Simulation summary

- RhRu5, (100)-cut slab, film thickness ca. 12 Å, Miller–Bravais indices {10-11} in the hexagonal parent, Co substitution at the outermost Ru positions: r2SCAN density of electronic states g(E) within roughly 0.2 eV on either side of the Fermi level 1.046 states/eV per atom, near-EF spin polarization -6.17 %, max. atomic spin moment ms 1.974 Bohr magnetons
- HfRh6Sb (space group P4/mmm, #123), Cu-for-Rh substitution (site 2 of 2), sublattice concentration 1/24: SevenNet-l3i5 (machine-learned potential) substitutional energy 0.18 eV
- BaBiBrCa (space group R-3m, #166), neutral antisite Br on the Bi sublattice, cell size N_atoms = 32: HSE06 (remark: doubtful: the moment doesn't fit the electron count, so bands are partly filled on this k-mesh) theoretical largest spacing between adjacent energy levels near the Fermi level 1.631 eV, theoretical energy gap between occupied and unoccupied states 0.000 eV, total spin moment per cell 1.75 Bohr magnetons, max. atomic spin moment ms 0.069 Bohr magnetons
- FeIr2Mg (space group Fm-3m, #225): PBEsol+DMFT highest long-lived on-site d-electron moment in the paramagnetic (PM) phase 2.802 Bohr magnetons, highest instantaneous on-site magnetic moment of the d electrons 2.978 Bohr magnetons
- BLiMgN2(100) (space group I-4m2, #119), 11.3 Å slab: revTPSS CBM depth below vacuum 2.02 eV
- chalcopyrite cadmium germanium arsenide (space group I-42d, #122), Cr-for-Ge substitution, sublattice concentration 1/8: mBJ total spin moment per cell 2 Bohr magnetons, max. atomic spin moment ms 1.969 Bohr magnetons
- TaVN (space group P3m1), Bi substituting for Ta, 1 in 9: HSE06 density of electronic states g(E) within roughly 0.4 eV on either side of the Fermi level 0.427 states/eV per atom
- Al2OSc6(111) (space group Fm-3m, #225), 5.1 Å slab: r2SCAN+rVV10 γ_surf 1.54 J/m2
- Ta2Ge (space group I4/mcm): optB86b-vdW density of electronic states g(E) within roughly 0.4 eV on either side of the Fermi level 0.612 states/eV per atom
- Au3Ag (space group Cmmm), Li substituting for Ag, 1 in 8: PBEsol substitutional energy -1.07 eV
- IrCu2Al4 (space group Cmmm), neutral Ir vacancy, 28-atom cell: HSE06 density of electronic states g(E) within roughly 0.4 eV on either side of the Fermi level 0.192 states/eV per atom
- MgVN2 (space group R-3m), (10-10) surface, 6.7 Å film: r2SCAN+D3(BJ)-ATM E_vac − E_VBM 4.44 eV
- CuOSeY(100) (space group P4/nmm, #129), 3.8 Å slab: HISS theoretical Eg (direct) 2.344 eV [expt.: bulk CuOSeY (tetragonal layered LaCuOS-type, P4/nmm): band gap 2.58 eV (powder, diffuse reflectance)]
- beta-B3Si, neutral Si vacancy (site 2 of 2), B-rich case, periodic cell with 32 atoms: AM05 (remark: doubtful: it includes the strain energy of another functional's geometry) E_f 3.51 eV
- Pb3O4 (space group P42/mbc), Cu substituting for Pb (3-fold site), 1 in 12: PBEsol total spin moment per cell 1 Bohr magnetons, max. atomic spin moment ms 0.538 Bohr magnetons
- In2La3Zn(101) (space group P4/mmm, #123), 10.8 Å slab: r2SCAN γ_surf 1.03 J/m2
- La5CoSn (space group P4/mmm), neutral Sn-on-Co antisite, 28-atom cell: r2SCAN density of electronic states g(E) within roughly 0.4 eV on either side of the Fermi level 0.994 states/eV per atom
- MgY2Ni (space group P4/mmm), neutral Mg interstitial, 32-atom cell: LDA density of electronic states g(E) within roughly 0.4 eV on either side of the Fermi level 0.750 states/eV per atom
- ZrSnS3Se (space group Cm), Br substituting for S (site 4 of 6), 16.7% Br: HSE06+D3(BJ) density of electronic states g(E) within roughly 0.4 eV on either side of the Fermi level 0.145 states/eV per atom
- potarite (HgPd): MACE-MPA-0 (machine-learned potential) B0 112 GPa
- chrome carbide (space group Cmcm, #63): r2SCAN theoretical band-gap energy 0.00 eV [expt.: Cr3C2 (Pnma): band gap 0 eV (metallic, no gap)]
- BiFrNa2 (space group Pmmn, #59): PBEsol formation energy from the elements -0.36 eV/atom
- C2N2Nb3Ta (space group P-6m2, #187), neutral Nb vacancy (next to 6 N), cell size N_atoms = 32: r2SCAN average outward displacement of the defect's nearest neighbors 0.084 Å, largest atomic shift in the host crystal 0.093 Å
- Hf6In2N (space group Fm-3m): SCAN density of electronic states g(E) within roughly 0.4 eV on either side of the Fermi level 0.735 states/eV per atom